Computed values

We ran MACE-MPA-0 (machine-learned potential) on Ba2AuTlO4 (#123) and found that its energy of formation is -1.65 eV/atom.
We ran rev-vdW-DF2 on LaYRu2Ge2Si4 (#38) (remark: doubtful: it includes the strain energy of another functional's geometry) and found that its energy of formation is -0.65 eV/atom.
When β-beryllium oxide (under 10 GPa pressure) is calculated with PBEsol, the volume is 6.8 Å³/atom. In the lab, BeO (P42/mnm) at ambient pressure shows a volume of 6.97 Å³/atom (diffraction).
We ran mBEEF on LaCrO3 (lanthanum chromite) (#167) (remark: not the ground state) and found that its calculated band gap is 1.72 eV. When LaCrO3 (Pnma) is measured, the band gap is 3.21 eV (powder).
We ran PBEsol on LiTiRhSn (#216) and found that its volume is 15.1 Å³/atom.
When ε-FeSi-type nickel monosilicide (under uniaxial strain of +1.2% in the [111] direction) is calculated with PBEsol, the lowest optical phonon at the zone centre (negative if imaginary) is 114.8 cm⁻¹.
We ran LDA on Li2Ca2PAs (#187) and found that its volume is 18.8 Å³/atom.
We ran PBEsol on In2GaAl3Sb6 (P3m1) and found that its elastic constant C44 is 20.45 GPa, its Poisson's ratio (Hill average) is 0.281, its Vickers hardness (empirical estimate) is 3.763 GPa, its longitudinal speed of sound in a polycrystal is 4.051 km/s, its transverse speed of sound in a polycrystal is 2.235 km/s and its elastic Debye temperature is 236.5 K.
When Ba2Ge3Si (#187) is calculated with HISS+SOC, the calculated band gap is 0.00 eV.
When Sc6In2O (#225) is calculated with PBEsol, the volume is 19.5 Å³/atom.
We ran PET-OMAD-S (machine-learned potential) on CaCdC2N4 (#166) (superlattice with 1/1 periodicity) and found that its elastic constant C44 is 7.23 GPa, its Poisson's ratio (Hill average) is 0.391, its longitudinal speed of sound in a polycrystal is 5.512 km/s, its transverse speed of sound in a polycrystal is 2.331 km/s and its elastic Debye temperature is 328.5 K.
We ran PBEsol on Hf2NbRh6Zn3 (Immm) and found that its volume is 14.7 Å³/atom.